Simulation summary

NbGaK$_2$S$_4$ in I-42m | r2SCAN+rVV10 | V/N: 25.8 Å³ per atom
BeTiSi in P6$_3$/mmc | PBEsol | electron-phonon-coupling-weighted log-average phonon energy: 31.3 meV | product λ⟨ω²⟩ of EPC constant and mean square phonon frequency: 246 meV²
PaSiTe in I4/mmm | r2SCAN+rVV10 | net magnetization: 0.00 μB per atom
HgCaOCl$_2$ in C2/m | r2SCAN+rVV10 | V/N: 22.2 Å³ per atom
BiPd$_2$Dy in Fm-3m | r2SCAN | volumetric mass density: 11.91 g/cm3 | energy above the lowest-energy combination of other phases: 112 meV/atom | N(E$_F$): 0.27 per eV per atom
aurous chloride (AuCl) in Cmme | r2SCAN | m*$_{DOS}$,e: 1.51 m0 | m*$_e$ along the lightest axis: 0.67 m0 | m*$_e$ along the heaviest axis: 1.87 m0 | splitting between the lowest and next conduction bands at the conduction band minimum: 1.28 eV | hole DOS mass: 0.68 m0 | lowest hole effective mass in any crystal direction: 0.41 m0
Y$_2$C$_2$S in C2/m | r2SCAN | volumetric mass density: 4.59 g/cm3 | energy above the lowest-energy combination of other phases: 7 meV/atom | E$_{coh}$ per atom: 6.51 eV/atom | N(E$_F$): 0.25 per eV per atom
Na2TeO3 in Cc | GW (G0W0 from r2SCAN) | calculated band gap: 5.34 eV
Ag$_2$CsPS$_4$ in I222 | r2SCAN+rVV10 | V/N: 25.1 Å³ per atom
thorium chloride (ThCl$_4$) in I4$_1$/amd, compare: structure | PBE | V$_{atom}$ (PBE): 28.45 Å³ per atom | formation energy ΔE$_f$ at the Perdew–Burke–Ernzerhof level: -2.215 eV/atom [experimental value: volume 26.88 Å³/atom (diffraction), formation enthalpy -1191 kJ/mol, or -2.469 eV/atom (298 K)]
magnesium chlorite (Mg(ClO$_2$)$_2$) in P-1 | r2SCAN | net magnetization: 0.00 μB per atom
PtBa in Cmcm | r2SCAN+rVV10 | V/N: 28.9 Å³ per atom [experimental value: PtBa (P63/mmc): volume 30.01 Å³/atom (293 K, diffraction)]
Al$_2$Li$_2$SiS$_6$ in Cc | r2SCAN | E$_{form}$: -1.26 eV/atom
NiBaNaGe in Cmcm | r2SCAN | mean absorption cross section per unit volume of a small sphere in water at wavelengths from 700 to 1350 nm: 10.3 μm² per μm³ | mean absorption cross section per unit volume of a small sphere in water at wavelengths from 400 to 700 nm: 43.3 μm² per μm³
C1b AgMgAs | HSE06 | calculated minimum direct band gap: 0.17 eV
Ga$_2$AsSeBr in Pmn2$_1$ | HSE06 | net magnetization: 0.00 μB per atom